| formula | symmetry | system | measured | theory | remark | result |
|---|---|---|---|---|---|---|
| rhombohedral ordered In$_{0.6}$Al$_{0.4}$P$_{0.6}$As$_{0.4}$ | R3m | - | - | PET-OMat-S+D3(BJ) (machine-learned potential) | - | atomic volume 24.4 Å³/atom |
| Cd2ZrN2 | P-3m1 | - | - | PBEsol | without LO-TO splitting | highest phonon wavenumber at q = 0 (without LO–TO splitting) 568 cm⁻¹ |
| ZnInGaSe3Te | P1 | - | - | PBEsol | - | aggregate shear-wave velocity V$_S$ 1.915 km s⁻¹; Θ$_D$ (elastic) 211.8 K |
| orthorhombic AlNi | Pmmn | - | AlNi (Pm-3m): volume 11.96 Å³/atom (diffraction) | PBEsol | - | atomic volume 12.2 Å³/atom |
| monoclinic Pb$_2$Tl$_2$S$_3$ | C2/m | - | - | PBEsol | - | atomic volume 27.2 Å³/atom |
| trigonal Ti$_6$O | P-31m | +2.4% [0001] uniaxial strain | - | HSE06 | - | electronic DOS in a window of about ±0.2 eV centered on the Fermi energy 0.473 states/eV per atom; strain energy E$_s$ 7.284 meV atom⁻¹; axial stress under uniaxial loading (tensile positive) 6.487 GPa |
| GeS | P3m1 | +1% biaxial strain in the (0001) plane | - | PBEsol on HSE06 bands + SOC | - | mean mobility of electrons over crystal directions at 300 K 88.44 cm²/Vs; electron mobility μ$_n$ (avg. in strained plane, T = 300 K) 99.28 cm²/Vs |
| DyWO4 | Cmmm | - | - | PBEsol | - | density 8.771 g/cc; mean distance to the closest neighbouring atom 1.995 angstrom; lattice constant a 6.866 angstrom; unit cell dimension b 6.953 angstrom; c 3.254 angstrom; mean bond length between the Dy site and its 6 nearest neighbours 2.249 angstrom |
| tetragonal NbTiHf$_2$Ge$_2$ | P-4m2 | - | - | LAK | - | electronic DOS in a window of about ±0.2 eV centered on the Fermi energy 0.485 states/eV per atom |
| CdAgZn | P-6m2 | - | - | PBEsol | without LO-TO splitting | highest phonon wavenumber at q = 0 (without LO–TO splitting) 172 cm⁻¹ |
| monoclinic ordered BeSnP$_{1.5}$As$_{0.5}$ | C2 | +2.4% biaxial strain parallel to (001) | - | HSE06 | - | calculated bandgap 1.40 eV |
| cubic VIn$_3$Se$_4$ | I-43m | - | - | LDA | - | atomic volume 25.7 Å³/atom |
| La2Ni8AlSi | Immm | - | - | r²SCAN | - | atomic volume 14.4 Å³/atom |
| rhombohedral LaAlO3 | R-3c | +1.5% shear strain between [1-100] and [11-20] | unstrained LaAlO3 (R-3c): refractive index 2 (single crystal, at 611 nm); unstrained LaAlO3 (perovskite, R-3c): electronic permittivity 4.51 (single crystal, FTIR reflectivity with factorized TO-LO fit) | r²SCAN | - | lowest Γ-point phonon frequency excluding acoustic modes (imaginary reported as negative) 37.58 cm⁻¹; average high-frequency dielectric constant 4.396; polarization-averaged long-wavelength refractive index 2.097 |
| PrNiO3 | R-3c | - | - | optB88-vdW+U+SOC | - | magnetic moment 0.48 μ_B/atom |
| BaAu2O2 | I41/amd | - | - | PBEsol | - | electron effective mass 0.31 m0 |